Computed values

β-KBiS2 / r2SCAN / conduction-band effective mass: 0.27 m_0
RuPtAgGa [F-43m], at the lattice parameters of RuPtAgAl / PET-OMAD-S (machine-learned potential) / lowest zone-centre optic mode frequency (negative when imaginary): 135.2 1/cm
RbO3Cl [R3m] / GW (G0W0 from PBE) / computed band gap: 8.68 eV
WCo2Al [P4/mmm] / SevenNet-0 (machine-learned potential) (remark: without LO-TO splitting) / highest-frequency Γ mode without LO–TO splitting: 308 1/cm
chalcopyrite GaAlAs2 [I-42d] / LDA / computed minimum direct band gap: 1.254 eV
AuCu3-type YIn3 [Pm-3m], at 6 GPa / PBE / mean atomic volume: 23.0 Å³/atom; vs expt.: YIn3 (Pm-3m) at ambient pressure: volume 24.33 Å³/atom (diffraction)
KMgSb [P4/nmm] / PBEsol / elastic tensor component C44: 11.51 GPa / maximum zone-centre vibrational frequency of the computational cell: 268.6 1/cm / ν_VRH: 0.240 / longitudinal wave velocity of the polycrystalline aggregate: 3.697 km s⁻¹ / isotropic aggregate VS: 2.161 km s⁻¹ / Debye characteristic temperature from elastic data: 226.4 K
BaAlSi [P-6m2] / r2SCAN / bulk elastic modulus: 51 GPa
berndtite (SnS2) [P-3m1], +1% equibiaxial strain in (0001) / PBE+D3(BJ) / mean atomic volume: 22.7 Å³/atom
SnGe3O8 [Immm] / PBE / mean atomic volume: 10.5 Å³/atom
NbVRuC [P-6m2] / PET-MAD-S 1.6 (machine-learned potential) / elastic tensor component C44: 32.43 GPa / ν_VRH: 0.359 / longitudinal wave velocity of the polycrystalline aggregate: 6.232 km s⁻¹ / isotropic aggregate VS: 2.919 km s⁻¹ / Debye characteristic temperature from elastic data: 420.7 K
InGaAlAs3 [Imm2], on the lattice of InGaAlP3 / PBEsol / average nearest-neighbor distance ⟨dNN⟩: 2.397 Å / mean bond length between the As site and its 4 nearest neighbours: 2.424 Å
half-Heusler LiMgN / PBEsol / mean atomic volume: 10.2 Å³/atom
NaInSe2 [R-3m], +3.6% equibiaxial strain in (0001) / PBE+rVV10L / mean atomic volume: 25.5 Å³/atom; vs expt.: unstrained NaInSe2 (R-3m): volume 23.79 Å³/atom (diffraction)
B2 HfOs / PBEsol / electrical resistivity at 300 K: 3.8 μΩ-cm
beta-BaCu2S2, +2% equibiaxial strain in (001) / PBEsol / E_strain: 5.557 meV per atom / direction-averaged in-plane stress σip (positive for tension): 2.450 GPa